{"formula": "ordered Hf0.5Zr0.5Ge0.5Sn0.5O4", "sg": "No. 82", "xc": "DFT-PBEsol", "formation energy from the elements [eV atom⁻¹]": -2.61}
{"formula": "MgTl2N2", "sg": "No. 166", "xc": "PBE+D3", "formation energy from the elements [eV atom⁻¹]": 0.24}
{"formula": "CoNi3Si4", "sg": "R3", "xc": "DFT-PBE", "formation energy from the elements [eV atom⁻¹]": -0.47}
{"formula": "PdNi3Ge4", "sg": "Pm", "xc": "DFT (LDA)", "remark": "doubtful: it includes the strain energy of another functional's geometry", "formation energy from the elements [eV atom⁻¹]": -0.39}
{"formula": "ordered MnSe0.5Te0.5", "sg": "No. 187", "xc": "DFT-PBEsol", "remark": "doubtful: it includes the strain energy of another functional's geometry", "formation energy from the elements [eV atom⁻¹]": -0.14}
{"formula": "Sn2ScTaO6", "sg": "P4/mmm", "xc": "DFT-PBEsol", "remark": "doubtful: it includes the strain energy of another functional's geometry", "formation energy from the elements [eV atom⁻¹]": -2.42}
{"formula": "W3VS7Se", "sg": "No. 156", "xc": "DFT (LDA)", "remark": "doubtful: it includes the strain energy of another functional's geometry", "formation energy from the elements [eV atom⁻¹]": -0.98}
{"formula": "LaZn2InAs", "sg": "No. 129", "xc": "WC", "formation energy from the elements [eV atom⁻¹]": -0.43}
{"formula": "HoCo3Ga2", "sg": "No. 191", "xc": "DFT-PBE", "formation energy from the elements [eV atom⁻¹]": -0.37}
{"formula": "Ba2ZrTiO6", "sg": "P4/mmm", "case": "started as P4/mmm", "xc": "DFT-PBE", "formation energy from the elements [eV atom⁻¹]": -3.16}
{"formula": "TlTe", "sg": "No. 140", "xc": "DFT-PBE", "formation energy from the elements [eV atom⁻¹]": -0.24, "observed": "formation enthalpy -45 kJ/mol (at 298 K, by electromotive force measurements)"}
{"formula": "Mn2IrCu", "sg": "No. 47", "xc": "PET-OMat-S (machine-learned potential)", "formation energy from the elements [eV atom⁻¹]": 0.00}
{"formula": "ordered MoSe1.75S0.25", "case": "2D slab", "xc": "DFT-PBE", "remark": "doubtful: it includes the strain energy of another functional's geometry", "formation energy from the elements [eV atom⁻¹]": -0.65}
{"formula": "Zr5HfCN5", "sg": "No. 156", "xc": "DFT-PBE", "remark": "doubtful: it includes the strain energy of another functional's geometry", "formation energy from the elements [eV atom⁻¹]": -1.69}
{"formula": "SnGeBi4S8", "sg": "C2/m", "xc": "DFT (LDA)", "formation energy from the elements [eV atom⁻¹]": -0.39}
{"formula": "LiHF2", "sg": "R-3m", "xc": "DFT-PBE", "formation energy from the elements [eV atom⁻¹]": -2.32, "observed": "formation enthalpy -225.22 kcal/mol (298 K)"}
{"formula": "BiRuO3", "sg": "No. 99", "xc": "DFT (LDA)", "formation energy from the elements [eV atom⁻¹]": -1.16}
{"formula": "In3AlN4", "sg": "P3m1", "xc": "DFT-PBE", "formation energy from the elements [eV atom⁻¹]": -0.19}
{"formula": "Ag3Hg3Sn2", "sg": "No. 25", "xc": "DFT-PBEsol", "formation energy from the elements [eV atom⁻¹]": 0.04}
{"formula": "TaC", "sg": "No. 186", "xc": "PET-MAD-S 1.6 (machine-learned potential)", "formation energy from the elements [eV atom⁻¹]": -0.24, "observed": "TaC (Fm-3m): formation enthalpy -35 kcal/mol (298 K)"}
{"formula": "Co4IrSi10", "sg": "No. 12", "xc": "DFT-PBE", "formation energy from the elements [eV atom⁻¹]": -0.46}
{"formula": "ordered LiTa0.5Nb0.5O3", "sg": "No. 146", "xc": "DFT (LDA)", "remark": "doubtful: it includes the strain energy of another functional's geometry", "formation energy from the elements [eV atom⁻¹]": -2.94}
{"formula": "Ni2OSBr2", "sg": "Pmm2", "xc": "rev-vdW-DF2", "formation energy from the elements [eV atom⁻¹]": -0.54}
{"formula": "La2YLuO6", "sg": "No. 156", "case": "P3m1 configuration, 10% heteroatomic pairs", "xc": "BLYP", "remark": "doubtful: it includes the strain energy of another functional's geometry", "formation energy from the elements [eV atom⁻¹]": -3.61}